Simulation summary

SevenNet-l3i5 (machine-learned potential) predicts that the MnP-type CrP(001) surface (space group Pnma, No. 62) (8.9 Å thick film) has a surface energy of 1.90 J/m².
GGA-PBEsol gives a nanosheet of InS an ionization energy of 6.42 eV.
GGA-PBEsol gives In_Li in LiPt2Sn (space group P6_3/mmc, No. 194) (1/8 substitution) a density of states within about 0.4 eV of the Fermi level of 0.440 states/eV per atom.
LDA predicts that a sheet of GeBiSbTe4 (space group R3m) (2 layers) has a cleavage energy of 0.28 J/m².
GGA-PBEsol predicts that CFe3 (space group Pnma, No. 62) has a density of states within about 0.4 eV of the Fermi level of 0.974 states/eV per atom, a spin polarisation near the Fermi level of -3.03 % and a largest spin moment on one atom of 1.719 μB.
r²SCAN predicts that Cd_In in GaInTe2 (space group R-3m, No. 166) (1/7 substitution) has a density of states within about 0.4 eV of the Fermi level of 0.386 states/eV per atom.
r2SCAN+D4 predicts that a nanosheet of GaInSe2 (space group Pmn2_1, No. 31) (1 layer thick) has an ionization energy of 6.22 eV.
LDA predicts that neutral V_Ga (site 2 of 2) in AlGaP2 (space group P1, No. 1) (calculated in a cell of 32 atoms) (remark: doubtful: the moment doesn't fit the electron count, so bands are partly filled on this k-mesh) has a net spin moment of the cell of 0.896 μB and a largest spin moment on one atom of 0.132 μB.
RPBE predicts that cubic O3SrTi (space group Pm-3m, No. 221) has a volume of 12.5 Å³ per atom. Experimentally, it has a volume of 11.91 Å³/atom (diffraction).
PET-MAD-S 1.6 (machine-learned potential) predicts that AuMg6Pt (space group P-6m2, No. 187) has a shear modulus (Hill average) of 25.39 GPa, a Young's modulus (Hill average) of 67.48 GPa and a highest zone-centre vibration of the computed cell of 356.5 cm⁻¹.
MACE-MPA-0+D3(BJ) (machine-learned potential) predicts that Al4GaP5 (space group Imm2, No. 44) (remark: without LO-TO splitting) has a highest zone-center phonon of 455 cm⁻¹.
r²SCAN predicts that ilmenite-type MgGeO3 (space group R-3) has a formation energy of -2.40 eV per atom. As measured, MgGeO3 (phase not stated) has a formation enthalpy of -1208.3 kJ/mol, or -2.5046 eV/atom (298 K).
rVV10 gives the (001) surface of Pd (space group Fm-3m) (13.7 Å film) (remark: doubtful: it includes the strain energy of another functional's geometry) a surface energy of 1.81 J/m². Experiment gives Pd (fcc, Fm-3m) a mean surface energy of 2.1 J/m².
PBE+D3(BJ) predicts that BrZr (space group R-3m, No. 166) has a lattice constant a of 3.487 Å, a lattice constant c of 27.99 Å, a density of 5.784 g/cm³, a mean distance to the nearest neighbour of 2.762 Å and a mean spacing of the layers of 9.331 Å. Experimentally, it has a = 3.507 Å (ZrCl type).
LDA+U predicts that ZrHf3O8 (space group C222) (remark: doubtful) has a hole mass (harmonic mean over directions) of 1.780 m_e.
GGA-PBEsol gives the CdSb-type SbZn(010) surface (11.5 Å thick film) a surface energy of 0.44 J/m².